DFT results

| Compound | Space group | experimental value | Theory | Remark | Result |
|---|---|---|---|---|---|
| ZrPd3Au2 | Cmmm | - | MACE-MPA-0 (machine-learned potential) | - | mean atomic volume 16.9 Å3/atom |
| tetragonal BeMgZn2S4 | P-42m, tetragonal | - | PET-OMat-S (machine-learned potential) | - | mean atomic volume 19.3 Å3/atom |
| TiTa2W3 | P2/m | - | BEEF-vdW | - | electronic density of states near the Fermi level (within about 0.2 eV) 1.002 states/eV per atom |
| orthorhombic ordered In0.2Ga0.8Sb | Imm2, orthorhombic | - | DFT-HSE06 | - | conduction-band effective mass 0.03 mₑ |
| monoclinic ordered Sr0.75Ca0.25Se2 | P2, monoclinic | - | AM05 | doubtful: the gap is so narrow that the bands may be inverted | conduction-band effective mass 0.12 mₑ |
| tetragonal Zr4AgZn3 | P4/mmm, tetragonal | - | DFT-PBEsol | - | heat of formation -0.23 eV atom⁻¹ |
| tetragonal Zr2PdP3 | P-4m2, tetragonal | - | PBEsol+DMFT | - | max. long-lived d moment (PM state) 0.026 μB; highest instantaneous on-site magnetic moment of the d electrons 0.812 μB; quasiparticle mass renormalisation 1.010 |
| monoclinic Sn2Pb3S2Te3 | Cm, monoclinic | - | PET-MAD-S 1.6 (machine-learned potential) | without LO-TO splitting | highest-frequency Γ mode without LO–TO splitting 220 cm⁻¹ |
| cotunnite-type SnCl2 | - | volume = 26.49 Å³/atom (diffraction) | DFT (LDA) | - | mean atomic volume 23.6 Å3/atom |
| trigonal TiMnTe4 | P-3m1, trigonal | - | DFT (LDA) | - | electronic density of states near the Fermi level (within about 0.2 eV) 0.624 states/eV per atom; spin polarisation in the vicinity of the Fermi level -32.45 %; largest local spin magnetic moment μ_spin 2.345 μB; GH 23.14 GPa; E_VRH 58.35 GPa; elastic constant C11 91.47 GPa |
| orthorhombic La2TaNb3Ru4 | C222, orthorhombic | - | DFT-r2SCAN | without LO-TO splitting | highest-frequency Γ mode without LO–TO splitting 254 cm⁻¹ |
| tetragonal Ba3Ca2Bi2O2 | P-4m2, tetragonal | - | HSE12s | - | mean atomic volume 30.4 Å3/atom |